Formula	Space group	experiment	Functional	Remark	Calculated bandgap energy [eV]
orthorhombic Sr<sub>2</sub>In<sub>2</sub>O<sub>5</sub>	Pbcm	-	HSE	-	3.18
tetragonal YZnAsO	P4/nmm	band gap = 1.9 eV (optical)	HSE	-	1.81
orthorhombic Tl<sub>2</sub>S<sub>5</sub>	P2<sub>1</sub>2<sub>1</sub>2<sub>1</sub>	Tl2S5 (phase not stated): band gap = 1.5 eV	DD-RSH-CAM with spin-orbit coupling	-	2.58
cubic HfTe<sub>3</sub>O<sub>8</sub>	Ia-3	-	HSE	-	5.32
rhombohedral TeO<sub>3</sub>	R-3c	band gap = 3.25 eV (VF3-type rhombohedral (phase I, beta-TeO3), powder)	HSE	-	3.02
tetragonal Hf<sub>2</sub>ZrGeO<sub>8</sub>	I-42m	-	PBE0	-	6.81
rhombohedral Mg<sub>2</sub>GaSbO<sub>6</sub>	R3	-	DD-r²SCANH with spin-orbit coupling	-	6.62
orthorhombic Li<sub>2</sub>BaI<sub>4</sub>	Cccm	-	HSE	-	4.76
Ba3LaO4	C2/m	-	r²SCAN	-	0.00
orthorhombic SiTe	Cmc2<sub>1</sub>	SiTe (amorphous): optical gap = 1.24 eV (mobility edge to mobility edge transition, pump-probe reflectivity)	G0W0 with spin-orbit coupling	-	1.13
orthorhombic DyMoC<sub>2</sub>	Pnma	-	r²SCAN	4f levels left out	0.00
monoclinic ZnTiNb<sub>2</sub>O<sub>8</sub>	P2	-	DD-RSH-CAM with spin-orbit coupling	-	5.03
BiSbO4	P-1	-	DD-RSH-CAM with spin-orbit coupling	-	4.08
huntite-type NdAl3(BO3)4	-	-	r²SCANh	4f levels left out	6.88
monoclinic Ga<sub>2</sub>Te<sub>5</sub>	C2/m	Ga2Te5 (I4/m): smallest direct gap = 1.36 eV (film, optical absorption corrected for scattering)	rev-vdW-DF2	-	0.32
La4Ti3O12	R-3	optical gap = 3.9 eV (at an unstated temperature, from a diffuse-reflectance Tauc plot, on a powder)	HSE	-	4.65
tetragonal Ag<sub>2</sub>MgSiS<sub>4</sub>	I-42m	-	HSE	-	2.64
rhombohedral RbZn<sub>4</sub>P<sub>3</sub>	R-3m	-	HSE	-	1.14
orthorhombic K<sub>3</sub>NO<sub>4</sub>	Pnma	-	HSE	-	5.41
YZr	Pbcm	-	GGA-PBEsol	-	0.00
Sr3P2O2S6	P-3	-	HSE	-	4.04
orthorhombic Tb<sub>2</sub>SeS<sub>2</sub>	Pnma	-	an optimally tuned hybrid	4f levels left out	1.55
hexagonal Hf<sub>2</sub>Fe<sub>3</sub>Si	P6<sub>3</sub>/mmc	-	r²SCAN	-	0.00
clinopyroxene NaScGe2O6	-	-	HSE06 with spin-orbit coupling	-	5.63
tetragonal ordered BeSe<sub>0.5</sub>S<sub>0.5</sub>	P-4m2	-	r²SCAN+rVV10	-	2.92
monoclinic Ga<sub>2</sub>Te<sub>3</sub>	Cc	Ga2Te3 (sphalerite, F-43m): band gap = 1.35 eV (298 K)	HSE	-	1.35
trigonal CaCu<sub>2</sub>S<sub>2</sub>	P-3m1	-	an optimally tuned hybrid with spin-orbit coupling	-	2.71
Na4MgSi2Se6	C2	band gap = 2.85 eV (monoclinic)	r²SCAN	-	3.30
monoclinic Na<sub>2</sub>MgSnTe<sub>4</sub>	C2	-	DD-r²SCANH with spin-orbit coupling	-	1.85
monoclinic La<sub>4</sub>AgTe<sub>3</sub>	P2/c	-	HSE	-	0.00
cubic ordered Hg<sub>0.75</sub>Zn<sub>0.25</sub>Te	P-43m	-	HSEsol	-	0.45
delta-Pd<sub>2</sub>Al<sub>3</sub>	-	-	vdW-DF-cx	-	0.00